Computed values

According to DFT (LDA), zinc silicon nitride in No. 156 (remark: doubtful) has a mean electronic relative permittivity of 5.671 and a long-wavelength refractive index (mean over directions) of 2.381. Experiment gives ZnSiN2 (Pna21) a refractive index of 2.179 (film, at 676.4 nm, in the basal plane, TE min guided mode, assumed to be n_x).
At the DFT-PBE level, B2 nickel monoaluminide in No. 221 shows a volume of 12.1 Å³ per atom. When it is measured, the volume is 11.96 Å³/atom (diffraction).
At the HSE06@PBE level, ordered GaP0.4As0.6 in No. 8 (+3% uniaxial deformation along [100]) shows a calculated smallest direct gap of 1.518 eV. When unstrained GaP0.4As0.6 (alloy, F-43m) is measured, the band gap is 1.91 eV (300 K).
At the vdW-DF-cx level, MnNiV2 in No. 123 shows a density of states within about 0.2 eV of the Fermi level of 1.288 states/eV per atom and a mean Fermi velocity of 2.335 10⁵ m/s.
According to PET-MAD-S 1.6 (machine-learned potential), Hf3ZrO8 in P-4m2 (-0.8% biaxial strain in the (100) plane) has a volume of 11.0 Å³ per atom.
According to DFT-PBEsol, silver chromium disulfide in No. 160 (magnetic ordering: ferromagnetic) has a formation energy of -0.47 eV per atom.
According to LAK, O7ScSi2Y in No. 5 (C2-ordered, unlike-pair fraction 100%) has a calculated band gap of 5.44 eV.
According to DFT-PBEsol, orthorhombic B3Ni4 ((010) biaxial strain, ε = -0.8%) has a calculated band gap of 0.00 eV.
According to DFT-r2SCAN, ordered ZnS0.6Se0.4 in No. 160 (remark: doubtful: it includes the strain energy of another functional's geometry) has a formation energy of -0.91 eV per atom.
At the DFT (LDA) level, Co2CuSn in No. 216 (under 1.5 GPa) shows a net magnetic moment of 0.57 μB per atom.
At the SevenNet-0 (machine-learned potential) level, Sn3Si3N8 in C2 shows a volume of 12.5 Å³ per atom.
At the GW (G0W0 from PBE) level, B4 magnesium oxide shows a calculated smallest direct gap of 5.713 eV. As measured, MgO (magnesia, Fm-3m) has a band gap of 7.8 eV.
At the PET-OMat-S+D3(BJ) (machine-learned potential) level, ordered TlGaS0.25Se1.75 in No. 6 ((001) plane strained biaxially by +3%, remaining dimensions unchanged) shows an energy relative to the unstrained cell of 12.55 meV/atom and a mean in-plane stress, positive in tension of 2.302 GPa.
At the DFT (LDA) level, BLaTi3 in No. 221 shows a lowest optical phonon at the zone centre (negative if imaginary) of -105.7 cm⁻¹.
At the DFT-r2SCAN level, AgGaSeTe in No. 99 (remark: doubtful: it includes the strain energy of another functional's geometry) shows a formation energy of 0.11 eV per atom.
At the PET-MAD-S 1.6+D3(BJ) (machine-learned potential) level, LaNbO4 in I41/a (+1% biaxial strain in the (001) plane) shows an energy relative to the unstrained cell of 2.006 meV/atom and a mean in-plane stress, positive in tension of 2.297 GPa.